DFT results

At the GGA-PBEsol level, CN2Ti3 (#139) shows an electron-phonon resistivity at 300 K of 15 μΩ·cm.
At the GGA-PBEsol level, rock-salt NZr (under biaxial strain of -1% in the (001) plane) shows an electron-phonon resistivity at 300 K of 11 μΩ·cm. Measurements on unstrained NZr (cubic, Fm-3m) find a resistivity of 20 μΩ cm (293 K).
At the GGA-PBEsol level, kotulskite (PdTe) (#194) (uniaxially strained by -3.6% along [0001], zero transverse strain) shows an electron-phonon resistivity at 300 K of 19 μΩ·cm. As measured, unstrained PdTe (NiAs-type hexagonal, P63/mmc) has a resistivity of 61.7 μΩ cm (single crystal, 300 K, four-probe resistivity).
According to r²SCAN, B2 CoGa (Pm-3m) has an electron-phonon resistivity at 300 K of 7 μΩ·cm.
According to GGA-PBEsol, C2Hf2NTi (#156) has an electron-phonon resistivity at 300 K of 15 μΩ·cm.
At the GGA-PBEsol level, CNNbTi (#156) shows an electron-phonon resistivity at 300 K of 71 μΩ·cm.
At the r²SCAN level, In2Zn (#225) shows an electron-phonon resistivity at 300 K of 8 μΩ·cm.
According to r²SCAN, TiWC (P3m1) (remark: doubtful) has an electron-phonon resistivity at 300 K of 77 μΩ·cm.
According to GGA-PBEsol, InNTi2 (#194) has an electron-phonon resistivity at 300 K of 32 μΩ·cm.
At the r²SCAN level, CZr (#225) (lattice fixed to that of TaC) shows an electron-phonon resistivity at 300 K of 8 μΩ·cm. In experiments on unstrained CZr (fcc, Fm-3m), the resistivity is 63.4 μΩ cm.
At the GGA-PBEsol level, CsCl-type RuSc shows an electron-phonon resistivity at 300 K of 8 μΩ·cm.
According to r²SCAN, tetragonal H2Zr (under 8 GPa) has an electron-phonon resistivity at 300 K of 12 μΩ·cm.
At the GGA-PBEsol level, RuIr (P-3m1) shows an electron-phonon resistivity at 300 K of 8 μΩ·cm.
According to GGA-PBEsol, Cu3Au-type Pt3Ti has an electron-phonon resistivity at 300 K of 14 μΩ·cm.
According to GGA-PBEsol, VNbN2 (P-6m2) (remark: doubtful) has an electron-phonon resistivity at 300 K of 31 μΩ·cm.
According to r²SCAN, ordered Ti0.5Hf0.5C (#123) has an electron-phonon resistivity at 300 K of 18 μΩ·cm.
According to r²SCAN, gamma-AlTi (uniaxially strained by -2.4% along [110]) has an electron-phonon resistivity at 300 K of 17 μΩ·cm. In experiments on unstrained AlTi (phase not stated), the resistivity is 48.5 μΩ cm (fused sample).
At the GGA-PBEsol level, GaTi2 (#194) (under biaxial strain of -4.5% in the (0001) plane) shows an electron-phonon resistivity at 300 K of 46 μΩ·cm.
According to GGA-PBEsol, HfNbB2 (R-3m) has an electron-phonon resistivity at 300 K of 8 μΩ·cm.
According to GGA-PBEsol, WC-type NNb (uniaxially strained by +2% along [11-20], zero transverse strain) (remark: doubtful) has an electron-phonon resistivity at 300 K of 33 μΩ·cm. Experimentally, unstrained NNb (fcc, Fm-3m) has a resistivity of 78 μΩ cm.
According to GGA-PBEsol, AlNiRu (#156) (lattice fixed to that of NiCuAl) (remark: doubtful: the k-mesh, or the interpolation on it, may be too coarse) has an electron-phonon resistivity at 300 K of 31 μΩ·cm.
At the GGA-PBEsol level, B2 AuY (#221) (remark: doubtful) shows an electron-phonon resistivity at 300 K of 29 μΩ·cm.
According to GGA-PBEsol, L12 Cu3Pd (under biaxial strain of +1.6% in the (001) plane) has an electron-phonon resistivity at 300 K of 3 μΩ·cm.
According to r²SCAN, cubic H2La has an electron-phonon resistivity at 300 K of 22 μΩ·cm. In the lab, it shows a resistivity of 30 μΩ cm (295 K).